Calculations on Rb<sub>6</sub>OTe<sub>2</sub> (#164) with SevenNet-l3i5 (machine-learned potential) yield a Voigt–Reuss–Hill shear modulus of 6.97 GPa, a modulus of elasticity (Hill average) of 18.29 GPa, an elastic stiffness c11 of 26.88 GPa, an elastic stiffness c12 of 10.19 GPa, an elastic stiffness c13 of 11.44 GPa and an elastic stiffness c33 of 25.54 GPa.
With HSE06, we obtain for InAl5N4As2 (R3) (+1.6% biaxial strain in the (0001) plane) a calculated minimum direct energy gap of 2.386 eV.
With r2SCAN, we obtain for Cu<sub>2</sub>NiNb (#59) a DOS within ~0.2 eV of E<sub>F</sub> of 0.581 states/eV per atom.
Calculations on Ga<sub>2</sub>Zn<sub>2</sub>LaSr (#164) with r2SCAN yield an E<sub>form</sub> of -0.53 eV atom⁻¹.
Calculations on Nb<sub>2</sub>TiC<sub>2</sub> (#71) with HSEsol+SOC yield a DOS within ~0.2 eV of E<sub>F</sub> of 0.303 states/eV per atom.
With r²SCAN+SOC, we obtain for Mg<sub>2</sub>BaGe<sub>2</sub> (#139) an E<sub>form</sub> of -0.56 eV atom⁻¹.
With PBEsol+SOC, we obtain for Mn3Pt (Pm-3m) (+3% biaxial strain in the (110) plane, other dimensions held) (remark: doubtful) a DOS within ~0.2 eV of E<sub>F</sub> of 1.310 states/eV per atom, a maximum local spin moment of 0.749 μ_B and a maximum on-site orbital magnetic moment (absolute value) of 0.034 μ_B. Experimentally, Mn3Pt (Pm-3m) has an ordered moment of 3 μB (for Mn, give or take 0.3, at 77 K, by neutron diffraction, on a powder).
With PBEsol, we obtain for Al<sub>4</sub>PtLaGe<sub>2</sub> (#166) a calculated bandgap of 0.00 eV.
Calculations on In<sub>4</sub>Al<sub>3</sub>P<sub>6</sub>Bi (#8) with TASK (remark: doubtful) yield a CBM effective mass of 0.16 m0.
With HSE06, we obtain for Hf<sub>3</sub>N (#182) a calculated bandgap of 0.00 eV.
With PET-MAD-S 1.6 (machine-learned potential), we obtain for Ga4Al3NP6 (R3m) an elastic stiffness c44 of 45.32 GPa, a polycrystalline Poisson's ratio ν (Hill average) of 0.271, an estimated Vickers hardness (empirical correlation) of 7.236 GPa, a polycrystalline P-wave velocity of 6.586 km/s, a v<sub>t</sub> (polycrystal) of 3.690 km/s and an elastic Debye temperature θ<sub>D</sub> of 459.4 K.
Calculations on ZnBaBO<sub>3</sub>F (#174) with HSE06+BSE yield a binding energy of the first direct exciton of 0.598 eV, a lowest dipole-allowed exciton energy of 5.446 eV and a n<sub>BSE</sub>(589 nm) of 1.780.